First-principles data

Crystal	Symmetry	Case	Functional	Result	expt.
tetragonal FeCoF4	I41md	-	r2SCAN+U	D_calc 4.41 g/cm3; energy relative to the most stable decomposition products 1 meV atom⁻¹	-
trigonal HgTiB	P-3m1	-	GGA-PBE	E_form -0.55 eV atom⁻¹	-
Sc4Rh	P21/c	no spin	GGA-PBE	calculated E_g 0.00 eV	-
monoclinic KSbS2	C2/c	-	HSE	V/N 30.4 Å^3/atom	-
Tl3PbSBr3	R3m	-	optB88-vdW	D_calc 7.02 g/cm3	-
tetragonal double perovskite AuAgCs2Cl6	-	-	r²SCAN	V/N 29.7 Å^3/atom	volume = 29.98 Å³/atom (diffraction)
hexagonal AlNbB4	P6/mmm	-	r²SCAN	modulus of elasticity in shear 185 GPa; E 441 GPa	-
LiTiF5	P4/n	-	r2SCAN+rVV10	V/N 12.0 Å^3/atom	-